Simulation summary

tetragonal ordered PbHf0.5Zr0.5O3 (I4mm, No. 107) by r²SCAN => formation energy -2.80 eV atom⁻¹
HgZn3Se2Te2 (Pmm2) by r²SCAN => maximum distance from Hg to its first-shell neighbors 2.797 angstrom
orthorhombic GaNbO4 (Cmmm, No. 65) by GGA-PBE => theoretical energy gap 1.59 eV
trigonal Ba2SrZr2SnO9 (P3m1, No. 156), -1% (0001) biaxial strain by GGA-PBE => V/N 14.6 Å³ per atom
cubic FeNi7 (Fm-3m, No. 225) by EAM (force field) => Hill shear modulus 78.10 GPa, polycrystalline Young's modulus (Hill) 203.3 GPa, single-crystal elastic constant C11 223.7 GPa, single-crystal elastic constant C12 144.1 GPa, single-crystal elastic constant C44 122.3 GPa, VRH Poisson's ratio 0.301
orthorhombic CaCdZn2O4 (Amm2, No. 38), -1.5% (010) biaxial strain by vdW-DF-C09 => directionally averaged hole effective mass (harmonic mean) 0.651 m₀, E_strain 3.395 meV atom⁻¹, avg. in-plane stress (+ = tension) -2.557 GPa
orthorhombic Au2SiP2 (Cmcm, No. 63), 3 GPa by r²SCAN => maximum distance from P to its first-shell neighbors 2.305 angstrom, volume change -3.036 %
trigonal ordered Zr0.5Ti0.5S2 (P-3m1, No. 164), +3% (0001) biaxial strain by SevenNet-0+D3(BJ) (machine-learned potential) => lowest zone-center optical phonon frequency (negative if imaginary) 28.21 1/cm
monoclinic Sc3B5N8 (C2, No. 5) by GGA-PBE => mean first-shell distance ⟨R⟩ for the Sc site 2.097 angstrom
orthorhombic Li5PS4Cl2 (Amm2, No. 38), uniaxial strain ∥ [010]: +0.75% by r²SCAN => lattice parameter a 7.156 angstrom, unit-cell edge length b 10.44 angstrom, lattice parameter c 5.928 angstrom, density ρ 1.985 g/cm3, mean nearest-neighbour (NN) spacing 2.219 angstrom, minimum distance from Li to its nearest neighbors 2.303 angstrom
trigonal Mo2PtSe2Te4 (P3m1, No. 156) by GGA-PBE (remark: doubtful: it includes the strain energy of another functional's geometry) => formation energy -0.14 eV atom⁻¹
hexagonal LiRuN (P63mc, No. 186) by TPSS (remark: doubtful: the gap is so narrow that the bands may be inverted) => directionally averaged hole effective mass (harmonic mean) 0.628 m₀
CrSe2, nanosheet, +1% in-plane uniaxial strain perpendicular to the shortest lattice vector by GGA-PBE => mean nearest-neighbour (NN) spacing 2.489 angstrom, distance between the outermost atomic planes 2.968 angstrom, minimum distance from Se to its nearest neighbors 2.489 angstrom, maximum distance from Se to its first-shell neighbors 2.497 angstrom, in-plane strain perpendicular to the loading direction -0.325 %
monoclinic PtPdNi2Ge4 (Pm, No. 6), uniaxial strain ∥ [010]: -1.2% by PET-OMat-S (machine-learned potential) => V/N 15.3 Å³ per atom
beta-InSe by PBE+D3(BJ) => lattice parameter a 4.020 angstrom, lattice parameter c 16.71 angstrom, density ρ 5.503 g/cm3, mean nearest-neighbour (NN) spacing 2.655 angstrom, minimum distance from Se to its nearest neighbors 2.655 angstrom, maximum distance from Se to its first-shell neighbors 2.655 angstrom; vs observed: a = 4, c = 16.62 Å (powder, X-ray diffraction), density 5.55 g/cm³ (hexagonal)
tetragonal CaCu2Si2 (I4/mmm, No. 139), 4 GPa by DFT-LDA => D(E) averaged from about 0.2 eV below to about 0.2 eV above EF 0.292 states/eV per atom
tetragonal ordered In0.4Ga0.6As (I-4m2, No. 119) by PBE0 => theoretical energy gap 1.43 eV; vs observed: In0.4Ga0.6As (alloy, F-43m): band gap 0.9 eV (polycrystal, direct, n-type, extrapolated to 0 K, optical absorption)
ordered GaTe0.25Se0.25S0.5, nanosheet, ε_biax = +2% in plane by r²SCAN => mean nearest-neighbour (NN) spacing 2.448 angstrom, distance between the outermost atomic planes 4.776 angstrom, minimum distance from Ga to its nearest neighbors 2.408 angstrom, maximum distance from Ga to its first-shell neighbors 2.637 angstrom
hexagonal SnO2 (P6222, No. 180) by MS2 => theoretical direct band gap 2.182 eV; vs observed: SnO2 (P42/mnm): band gap 3.6 eV (n-type)
rhombohedral ordered Cd0.75Hg0.25Se (R-3m, No. 166) by WC (remark: doubtful: it includes the strain energy of another functional's geometry) => formation energy -0.42 eV atom⁻¹
AlB3As4 (C2/m) by DFT-LDA => D(E) averaged from about 0.4 eV below to about 0.4 eV above EF 0.073 states/eV per atom
Sb2Te3, nanosheet, ε_biax = +1.5% in plane by CHGNet 0.3.0 (machine-learned potential) (remark: without LO-TO splitting) => highest Γ-point phonon frequency 111 1/cm
orthorhombic GeS2 (Ibam, No. 72), -1.2% (001) biaxial strain by r²SCAN+D3(BJ) => maximum distance from Ge to its first-shell neighbors 2.226 angstrom, lattice strain Δd/d0 of the (001) planes 0.036 %
In3SbBi2 (P3m1) by LAK (remark: doubtful) => D(E) averaged from about 0.2 eV below to about 0.2 eV above EF 0.013 states/eV per atom